Calculated properties

| formula | space group | system | experimental value | method | calculated band gap [eV] |
|---|---|---|---|---|---|
| half-Heusler NbRuSb | - | - | - | B3LYP | 1.38 |
| Ge2SiC | P-4m2 | -3% uniaxial strain along [001], other dimensions held | - | DFT (r2SCAN) | 0.00 |
| Ca₂NCl | R3̄m, No. 166 | lattice fixed to that of Sr₂NCl | - | DFT-PBEsol | 2.14 |
| TiAgNiAl | P4mm, No. 99 | - | - | DFT-PBEsol | 0.00 |
| rock-salt SrS | - | - | band gap = 4.1 eV | DFT (LDA) | 2.14 |
| MgZnSe₂ | P3m1, No. 156 | - | - | GLLB-SC | 2.94 |
| half-Heusler ScNiSb | F4̄3m, No. 216 | ε_[001] = +1.2%, uniaxial | unstrained ScNiSb (F-43m): band gap = 0.38 eV (Arrhenius fit of resistivity) | WC | 0.23 |
| ZrTiC₂ | P4/mmm, No. 123 | 1/1 superlattice | - | DFT (r2SCAN) | 0.00 |
| Cs₂RbI₃ | P3̄m1, No. 164 | - | - | HSE06@PBE | 4.73 |
| Zn₂SSe | P4̄m2, No. 115 | - | - | DFT-PBEsol | 1.55 |
| delafossite YCuO2 | R-3m | - | YCuO2 (phase not stated): optical gap = 3.5 eV | hybrid DFT (HSE06) | 3.94 |
| MgZnO2 | P3m1 | +4.5% uniaxial strain along [0001] | Mg0.5Zn0.5O (alloy): band gap = 4.5 eV (film, metastable solid solution) | PBEsol+D3 | 1.76 |